Q: What does DFT (LDA) give for InAlN2 [P3m1]?
A: The calculated E$_g$^dir is 0.994 eV.
When Al0.5In0.5N (alloy, wurtzite, P63mc) is measured, the optical gap is 2.56 eV (film, sputtered on sapphire, degenerate n-type 10^20-10^21 cm-3, Burstein-Moss shifted).

Q: What does HSE06@PBE give for tetragonal MoW$_3$O$_{12}$ [#75] (-1% biaxial strain in the (001) plane)?
A: The calculated E$_g$^dir is 2.347 eV.

Task: estimate the r2SCAN+D3(BJ) result for AlB7As8 [Fmm2].
Answer: calculated E$_g$^dir 0.847 eV

Task: estimate the DFT (LDA) result for trigonal Mg$_2$Cl$_3$Br [#156].
Answer: calculated E$_g$^dir 4.258 eV

Task: estimate the GW (G0W0 from PBE) result for zincblende GaAs [#216].
Answer: calculated E$_g$^dir 0.987 eV
When it is measured, the band gap is 1.42 eV (cubic, direct).

Q: What does HSE06@PBE give for BiSbNb2Cl16 [C2]?
A: The calculated E$_g$^dir is 2.736 eV.

Q: What does DFT-PBEsol give for monoclinic AlGa$_7$As$_6$Sb$_2$ [#6] (on the lattice of Ga7AlP6Sb2) (remark: doubtful: the gap is so narrow that the bands may be crossed or inverted)?
A: The calculated E$_g$^dir is 0.064 eV.

Q: What does DFT-r2SCAN give for trigonal MgGe$_2$ZrO$_5$ [#156] (+0.75% biaxial strain in the (0001) plane)?
A: The calculated E$_g$^dir is 1.538 eV.

Q: What does DFT-HSE06 give for orthorhombic SnSi$_2$O$_6$ [#21] (at 12 GPa)?
A: The calculated E$_g$^dir is 4.656 eV.

Q: What does DFT-PBE give for cubic Sb$_4$Si$_3$O$_{12}$ [#220]?
A: The calculated E$_g$^dir is 4.022 eV.

Q: What does DFT-PBE give for SnO2 [P42/mnm] (on the lattice of TiO2)?
A: The calculated E$_g$^dir is 2.611 eV.
When unstrained SnO2 (rutile, P42/mnm) is measured, the band gap is 3.59 eV (direct forbidden).

Task: estimate the DFT (LDA) result for rhombohedral Mg$_7$SeTe$_6$ [#166].
Answer: calculated E$_g$^dir 0.775 eV

Task: estimate the DFT-r2SCAN result for LiNa2CuSe2 [P-6m2] (+1% biaxial strain in the (0001) plane, other dimensions held).
Answer: calculated E$_g$^dir 0.695 eV

Task: estimate the DFT-HSE06 result for orthorhombic Ga$_2$In$_3$P$_3$As$_2$ [#44].
Answer: calculated E$_g$^dir 1.401 eV

Task: estimate the HSE06@PBE result for orthorhombic Ta$_2$LiNaO$_6$ [#65].
Answer: calculated E$_g$^dir 4.612 eV

Task: estimate the DFT (LDA) result for cubic CdNa$_6$Br$_8$ [#225].
Answer: calculated E$_g$^dir 3.153 eV

Task: estimate the HSEsol result for orthorhombic ZnMgO$_2$ [#26] (on the lattice of CdZnO2).
Answer: calculated E$_g$^dir 3.064 eV
In the lab, ZnMgO2 (alloy, P63mc) shows a band gap of 4.5 eV (film).

Q: What does DFT (LDA) give for SnGeTi₂O₈ [P3] (1.5 GPa)?
A: The calculated E$_g$^dir is 3.546 eV.

Q: What does GW (G0W0 from PBEsol) give for hexagonal GeC [#186] (on the lattice of SiC)?
A: The calculated E$_g$^dir is 4.878 eV.

Task: estimate the DFT-HSE06 result for rhombohedral ZnGaInO$_4$ [#160].
Answer: calculated E$_g$^dir 2.788 eV
Experimentally, ZnGaInO4 (R-3m) has a band gap of 3.27 eV (powder, optical gap).

Q: What does revPBE give for pyrite-type MgTe$_2$ [#205]?
A: The calculated E$_g$^dir is 1.147 eV.

Task: estimate the GW (G0W0 from PBE) result for 3C-SiC (+3% biaxial strain in the (111) plane, other dimensions held).
Answer: calculated E$_g$^dir 5.315 eV
In experiments on unstrained SiC (cubic, F-43m), the smallest direct gap is 6.0 eV (300 K).

Task: estimate the RPBE result for Na$_2$SO$_4$-V (+4.5% biaxial strain in the (001) plane, other dimensions held).
Answer: calculated E$_g$^dir 5.011 eV

Q: What does DFT-PBE give for perovskite KZnF3 [Pm-3m] (-2.25% uniaxial strain along [001])?
A: The calculated E$_g$^dir is 5.299 eV.

Q: What does PBEsol0 give for SnMoS4 [P-6m2] (-2.4% biaxial strain in the (0001) plane)?
A: The calculated E$_g$^dir is 2.627 eV.

Task: estimate the DFT-r2SCAN result for In6P3As2Sb [P1] (remark: doubtful: the gap is so narrow that the bands may be crossed or inverted).
Answer: calculated E$_g$^dir 0.092 eV

Q: What does DFT-PBE give for orthorhombic In$_5$CuS$_4$Se$_4$ [#35] (-4.5% uniaxial strain along [010], other dimensions held)?
A: The calculated E$_g$^dir is 0.242 eV.

Task: estimate the HSE06@PBE result for tetragonal PbZrBa$_2$O$_6$ [#123] (+2.4% biaxial strain in the (001) plane).
Answer: calculated E$_g$^dir 2.190 eV

Q: What does DFT-HSE06 give for ScSi2NbO8 [I-4m2]?
A: The calculated E$_g$^dir is 4.638 eV.

Task: estimate the B3PW91 result for 2H-AlN.
Answer: calculated E$_g$^dir 6.140 eV
In the lab, it shows a band gap of 6.3 eV (2H wurtzite, direct).

Task: estimate the rSCAN result for monoclinic InTe [#12].
Answer: calculated E$_g$^dir 0.451 eV
As measured, InTe (tetragonal TlSe-type, I4/mcm) has a band gap of 0.4 eV (77 K, scanning tunnelling spectroscopy).

Task: estimate the revTPSS result for InSb3Se3Te3 [Cm] (remark: doubtful: the gap is so narrow that the bands may be crossed or inverted).
Answer: calculated E$_g$^dir 0.585 eV